First-principles data

Calculations on a Ca₅Ge₃/Si (110) Schottky contact with r2SCAN with HSE06 band edges yield an electron barrier height of 0.606 eV and a hole barrier height of 0.513 eV.

Calculations on Ho2Pt3Al9 (Cmcm) with r2SCAN yield a relative mass increase Δm/m0 for the first Mg uptake step of 1.8 %.

With HSE06 with spin–orbit coupling, we obtain for InₓGa₁₋ₓAs (x = 0.6875)/AlAs₁₋ₓSbₓ (x = 0.625) on In₀.₇₅Al₀.₂₅As(001) a CBM of the second layer relative to the first layer of 1.10 eV, a VBM of the first layer relative to the second layer of -0.0220 eV, a calculated bandgap of the first layer of 0.405 eV and a calculated bandgap of the second layer of 1.48 eV.

With r2SCAN+rVV10, we obtain for hexagonal InN (101̄0)/cubic BN (110) a work of separation per unit area of 1.19 J/m², a d_min (film–substrate) of 1.59 Å and an interface dipole of -1.27 eV.

With r2SCAN+rVV10 with HSE06 band edges, we obtain for Pm-3n V3Sn(110) on P42/mnm SnO2(110), fit 2 (remark: this method failed a lab check: a barrier's change between two metals on one substrate) an electron barrier height of -0.611 eV and a hole barrier height of 3.46 eV.

Calculations on Mg2Ru2Si (C2/c) with r2SCAN (remark: the crystal is unstable) yield an exothermicity of the reaction with Mg(s) of 1.78 eV per Mg atom.

Calculations on F-43m CuI(110) on Pn-3m Cu2O(110) with r2SCAN+rVV10 with HSE06 band edges yield a VBM of the film relative to the substrate of 0.659 eV and a CBM of the film relative to the substrate of 1.26 eV.

With r2SCAN+rVV10, we obtain for P63mc CdBr2(0001) [4H polytype] on Fm-3m K2Pt(111) a work of separation per unit area of 0.205 J/m², a d_min (film–substrate) of 3.24 Å and an interface dipole of 1.11 eV.

With r2SCAN, we obtain for Heusler Ni₂TaAl a modulus of rigidity (G) of 67 GPa and a modulus of elasticity in tension of 181 GPa.

Calculations on TiO₂ (100) (P4₂/mnm) on matlockite-type PbBrF (001) with r2SCAN+rVV10 with HSE06 band edges yield a VBM of the film relative to the substrate of -0.683 eV and a CBM of the film relative to the substrate of -0.570 eV.

When HfN (Fm-3m) is measured, the volume is 11.53 Å³/atom (diffraction). Calculations on rock-salt HfN with r2SCAN yield a volume per atom of 11.6 Å^3/atom.

With r2SCAN with HSE06 band edges, we obtain for a Re/SiGe (110) Schottky contact an electron barrier height of 0.596 eV and a hole barrier height of 0.438 eV.

Calculations on cubic CaS (100) with a rhombohedral Y₂C (101̄4) overlayer with r2SCAN+rVV10 with HSE06 band edges (remark: this method failed a lab check: a barrier's change between two metals on one substrate) yield an electron barrier height of 0.182 eV and a hole barrier height of 3.21 eV.

Calculations on trigonal MgCl₂ (0001)/rhombohedral AgScO₂ (011̄2) with r2SCAN+rVV10 yield a work of separation per unit area of 0.306 J/m², a d_min (film–substrate) of 3.07 Å and an interface dipole of -0.392 eV.

With r2SCAN+rVV10 with HSE06 band edges, we obtain for tetragonal CaMoO₄ (001) on normal spinel MgIn₂S₄ (100) a VBM of the film relative to the substrate of -2.76 eV and a CBM of the film relative to the substrate of -0.666 eV.

With r2SCAN+rVV10, we obtain for cubic TiIr₃ (110)/tetragonal SnO₂ (100), lattice match 2 (remark: this method failed a lab check: work of separation) a work of separation per unit area of 2.66 J/m².

Calculations on I4/mcm CuAl2(110) on P3121 GaPO4(0001) with r2SCAN+rVV10 with HSE06 band edges (remark: this method failed a lab check: a barrier's change between two metals on one substrate) yield an electron barrier height of 1.57 eV and a hole barrier height of 5.15 eV.

With r2SCAN+rVV10 with HSE06 band edges, we obtain for cubic NaF (100) on cubic BaO (100) a VBM of the film relative to the substrate of -4.26 eV and a CBM of the film relative to the substrate of 1.35 eV.

Experimentally, TaB (orthorhombic, Cmcm) has a density of 14.29 g/cm³ (X-ray density). Calculations on TaB (P63/mmc) with r2SCAN yield a density of 13.67 g cm⁻³, a cohesive energy of 7.76 eV atom⁻¹ and a density of states at the Fermi level of 0.211 per eV per atom.

With r2SCAN+rVV10, we obtain for Pnma K2SO4(100) on P-3m1 Ba5Nb4O15(0001) a work of separation per unit area of 0.784 J/m², a d_min (film–substrate) of 2.59 Å and an interface dipole of 0.00725 eV.

Calculations on the Re (0001)/B-type pentoxide-structured Nb₂O₅ (110) interface with r2SCAN+rVV10 (remark: this method failed a lab check: a work of adhesion's change between two substrates) yield an interface separation energy of 1.59 J/m², a work of adhesion (capped at twice the metal surface energy) of 1.59 J/m² and a Young's contact angle of 120 deg.

With r2SCAN, we obtain for the trigonal NaCuSi₃S₇ (112̄0) surface (P3₁) an E_surf of 0.38 J/m².

With r2SCAN+rVV10, we obtain for hexagonal AuSn (101̄0)/monoclinic TaAs₂ (201̄) a work of separation per unit area of 1.41 J/m², a d_min (film–substrate) of 2.60 Å and a work function difference (film minus the substrate) of -0.820 eV.

With r2SCAN+rVV10, we obtain for hexagonal Tc (101̄1)/hexagonal AlN (112̄0) (remark: this method failed a lab check: work of separation) a work of separation per unit area of 2.87 J/m².

Calculations on Fm-3m SrF2(111) on P-3m1 BaMg2Bi2(0001) with r2SCAN+rVV10 yield a work of separation per unit area of 0.693 J/m², a d_min (film–substrate) of 1.96 Å and an interface dipole of -1.07 eV.

Calculations on P63/mmc Co(0001) on P-3m1 MgBr2(0001) with r2SCAN+rVV10 (remark: this method failed a lab check: work of separation) yield a work of separation per unit area of 0.308 J/m².

With r2SCAN+rVV10 with HSE06 band edges, we obtain for cubic RbF (100) on hexagonal Si₃N₄ (101̄0) a VBM of the film relative to the substrate of -3.60 eV and a CBM of the film relative to the substrate of -1.65 eV.

Calculations on Gd on CdSe(10-10) with r2SCAN yield an interfacial energy per unit area (γ_int) of -2.99 J/m².

With r2SCAN+rVV10, we obtain for monoclinic HfTe₃ (001)/tetragonal InBi (001) a work of separation per unit area of 0.305 J/m², a d_min (film–substrate) of 3.43 Å and a work function difference (film minus the substrate) of 0.631 eV.

Calculations on In2TeO6 (P321) with r2SCAN+rVV10 yield a modulus of rigidity (G) of 68 GPa and a modulus of elasticity in tension of 181 GPa.

Calculations on cubic Ar (110)/tetragonal RbAgO (100), lattice match 4 with r2SCAN+rVV10 yield a work of separation per unit area of 0.121 J/m², a d_min (film–substrate) of 3.46 Å and an interface dipole of -0.00617 eV.

With r2SCAN+rVV10 with HSE06 band edges, we obtain for Fm-3m KCl(100) on P63mc MgTe(10-10) a VBM of the film relative to the substrate of -2.90 eV and a CBM of the film relative to the substrate of 0.576 eV.